Calculated properties

With PBEsol, we obtain for SnN3 [R-3m, No. 166] a V/N of 10.9 Å³/atom.
Calculations on Cu2ScGaO4 [R-3m, No. 166] (SL with (m, n) = (2, 2)) with r²SCAN yield a V/N of 11.9 Å³/atom.
With PBEsol, we obtain for LiZnP [F-43m, No. 216] a V/N of 15.3 Å³/atom. In the lab, it shows a volume of 16.08 Å³/atom (diffraction).
With PBE, we obtain for α-Ge a V/N of 24.2 Å³/atom. As measured, it has a volume of 22.64 Å³/atom (298 K, diffraction).